First-principles data

Q: What does PBE give for α-Ge<sub>3</sub>N<sub>4</sub>?
A: The cell volume per atom is 12.8 A^3/atom.

Q: What does GW (G0W0 from PBE) give for YGaP<sub>2</sub> (yttrium gallium phosphide) [P3m1]?
A: The calculated direct band gap is 1.671 eV.

Task: estimate the PBEsol result for Ti<sub>2</sub>CdSiO<sub>6</sub> [P-3m1].
Answer: cell volume per atom 11.3 A^3/atom

Task: estimate the LDA result for MgSiAs<sub>2</sub> [Pna2<sub>1</sub>].
Answer: calculated direct band gap 1.664 eV
Experimentally, MgSiAs2 (I-42d) has an optical gap of 1.83 eV (at an unstated temperature).